Computed values

Compound & Space group & Method & Remark & Result & experimental value \\
\hline
CdCuGe₂O₆ & C2/c & r²SCAN+U & - & cell volume per atom 12.8 Å3/atom & - \\
FeNiMg₃₀O₃₂ & P4/mmm & r²SCAN+U & - & average QTAIM atomic volume of Mg 4.5 Å3; average QTAIM atomic volume of Ni 8.7 Å3; average QTAIM atomic volume of Fe 9.0 Å3; average QTAIM atomic volume of O 13.9 Å3 & - \\
TiCoY₂O₆ & P2₁/c & r²SCAN+U & - & C46 1.2 GPa & - \\
NaCa2Al4(CO3)4(OH)8Cl & P4/nmm & r²SCAN+rVV10 & - & average QTAIM atomic volume of Na 9.4 Å3; average QTAIM atomic volume of Ca 12.0 Å3; average QTAIM atomic volume of Al 3.2 Å3; average QTAIM atomic volume of H 1.9 Å3; average QTAIM atomic volume of C 3.2 Å3; average QTAIM atomic volume of O 14.5 Å3 & - \\
C₉H₁₀HoN₃O₉ & P1̄ & r²SCAN+rVV10 & - & average QTAIM charge of Ho 2.32 e; average QTAIM charge of C 0.68 e; average QTAIM charge of O -1.28 e; average QTAIM charge of N -0.53 e; average QTAIM charge of H 0.47 e & - \\
FeSn₂V₃P₆O₂₄ & P1 & r²SCAN+U & - & shear elastic modulus 45.7 GPa; modulus of elasticity 104 GPa; lateral contraction ratio ν 0.14; D_calc 3.64 g/cm3; bulk modulus −V(∂P/∂V) 45.1 GPa; universal anisotropy factor A_U 0.56 & - \\
VLaSi₃ & P6₃/mmc & r2SCAN & - & V quadrupolar coupling constant C_Q (absolute value) 1.15 MHz; highest V NQR frequency 0.247 MHz; V_zz at the Si nucleus 1.12 ×10²¹ V/m²; η of the EFG at Si 0.89 & - \\
InRhNd & P6̄2m & r2SCAN & - & shear elastic modulus 31.0 GPa; modulus of elasticity 84.1 GPa; lateral contraction ratio ν 0.36; D_calc 8.95 g/cm3; bulk modulus −V(∂P/∂V) 98.4 GPa; universal anisotropy factor A_U 0.46 & density = 9.1 g/cm³ (Fe2P type) \\
In₄Au₂La & Pnma & r2SCAN & - & first-neighbor distance r(Au–In) 2.81 Å; first-neighbor distance r(La–In) 3.32 Å & - \\
Au₄TiMg & P4/mmm & r2SCAN & - & nearest-neighbour Au–Au distance 2.77 Å; first-neighbor distance r(Ti–Au) 2.79 Å; first-neighbor distance r(Mg–Au) 2.81 Å & - \\
Zn₉AuRh₂ & P4/mmm & r2SCAN & - & E_f -0.29 eV/atom & - \\
VSeS & R-3m & r²SCAN + spin-orbit coupling & - & magnetic anisotropy energy density -1.28 MJ/m³; MCA energy -0.46 meV per magnetic atom; spin magnetization μ₀M 0.21 T & - \\
Sr2PtCu3Sn4 & P-4m2 & r2SCAN & - & V_zz at the Sr nucleus -0.86 ×10²¹ V/m²; η of the EFG at Sr 0.58; Sr quadrupolar coupling constant C_Q (absolute value) 6.35 MHz; highest Sr NQR frequency 1.03 MHz & - \\
CrMgF₄ & C2/c & r²SCAN+U & - & mean atomic spin moment of chromium including its induced spin density 4 Bohr magnetons & - \\
Mn₂TbGe₂ & I4/mmm & r2SCAN & - & Ge quadrupolar coupling constant C_Q (absolute value) 44.2 MHz; highest Ge NQR frequency 7.36 MHz & - \\
W₄GaS₈ & F4̄3m & r2SCAN & - & electronic density of states N(E_F) with SO coupling 0.56 per eV per atom & - \\
AuPtMg₆ & R3̄m & r2SCAN & - & nearest-neighbour Mg–Mg distance 2.79 Å; first-neighbor distance r(Mg–Pt) 2.82 Å; first-neighbor distance r(Mg–Au) 2.87 Å & - \\
Y₆Ge₃TeSe₂ & C2/m & r²SCAN+rVV10 & - & real part of the dielectric constant at a wavelength of 633 nm 5.3; dielectric loss factor ε″ at 633 nm wavelength 11 & - \\
La₄O₃N₂ & C2/m & r2SCAN & - & 2p-projected electron count per N site in the occupied bands 3.8; VBM-referenced center of mass of the occupied N 2p partial DOS -0.66 eV & - \\
Nb6MoZn & I4/mmm & r2SCAN & - & L* 84; CIELAB a* 4; CIELAB yellow-blue coordinate b* 5; chroma in the CIE L*a*b* colour space 7 & - \\
Pt₂Ni₆W & P1̄ & r2SCAN & - & site-projected magnetic moment of W -0.05 Bohr magnetons & - \\
rhombohedral chromic chloride & - & r²SCAN+U+rVV10 & - & energy above hull (E_hull) 0.0 meV per atom; D_calc 2.96 g/cm3 & CrCl3 (hexagonal): density = 2.87 g/cm³ (298 K) \\
TiH2Te2 & C2/m & r²SCAN+rVV10 & - & volume-specific absorption cross-section σ_abs/V of a small sphere in H₂O (400–700 nm) 12 μm²/μm³; volume-specific absorption cross-section σ_abs/V of a small sphere in H₂O (700–1350 nm) 11 μm²/μm³ & - \\
NiFeLa₂Si₄ & Amm2 & r2SCAN & - & V_zz at the Fe nucleus 1.53 ×10²¹ V/m²; η of the EFG at Fe 0.91; V_zz at the Ni nucleus -0.98 ×10²¹ V/m²; η of the EFG at Ni 0.20; Ni quadrupolar coupling constant C_Q (absolute value) 3.86 MHz; highest Ni NQR frequency 1.94 MHz & - \\
Ru₂ThGeSi & I4mm & r2SCAN & - & 4s-projected electron count per Ge site in the occupied bands 1.3; barycentre of the filled part of the Ge 4s band referenced to the Fermi energy -9.40 eV; 4p-projected electron count per Ge site in the occupied bands 2.7; barycentre of the filled part of the Ge 4p band referenced to the Fermi energy -3.57 eV; 3p-projected electron count per Si site in the occupied bands 2.6; barycentre of the filled part of the Si 3p band referenced to the Fermi energy -3.67 eV & - \\
VCo5Al4 & P4/mmm & r2SCAN & - & 3d-projected electron count per V site in the occupied bands 3.9; barycentre of the filled part of the V 3d band referenced to the Fermi energy -2.42 eV; 3d-projected electron count per Co site in the occupied bands 8.0; barycentre of the filled part of the Co 3d band referenced to the Fermi energy -2.12 eV; 3p-projected electron count per Al site in the occupied bands 2.4; barycentre of the filled part of the Al 3p band referenced to the Fermi energy -4.24 eV & - \\
Mo₂Ba₅N₇ & P1̄ & r2SCAN & - & C24 -0.5 GPa; C25 6.6 GPa; C26 -6.1 GPa; C34 7.2 GPa; C35 5.7 GPa; C36 -2.1 GPa & - \\
magnesium wolframate (MgWO₄) & C2/c & r²SCAN shifted to the HSE06 gap & - & refractive index extrapolated to infinite wavelength 2.06; ε_∞ 4.24; index of refraction n for 589 nm light 2.11; birefringence Δn at long wavelengths 0.147; Δn at 589 nm 0.158; Abbe number 31 & MgWO4 (P2/c): refractive index = 2.167 (at 1064 nm, greatest principal value, prisms) \\
RuLa₄Ge₃ & Pmm2 & r2SCAN & - & La-5d N(E_F) per eV per La atom 0.56; La-4f N(E_F) per eV per La atom 0.065; Ru-4d N(E_F) per eV per Ru atom 0.31; Ge-4s N(E_F) per eV per Ge atom 0.022; Ge-4p N(E_F) per eV per Ge atom 0.24 & - \\
PdNiFrF₅ & Imma & r²SCAN+U & - & net spin moment 0.00 μ_B/atom & - \\
La4Mg3Ir2 & P2/m & r2SCAN & - & Im ε_inter at ħω = 3 eV 9.5; Im ε_inter at ħω = 5 eV 7.2 & - \\
NiN₂S₂ & C2/m & r²SCAN+rVV10 & elastically unstable & C44 -0.8 GPa; C55 3.5 GPa; C66 35.4 GPa; C15 2.7 GPa; C25 -1.8 GPa; C35 -1.0 GPa & - \\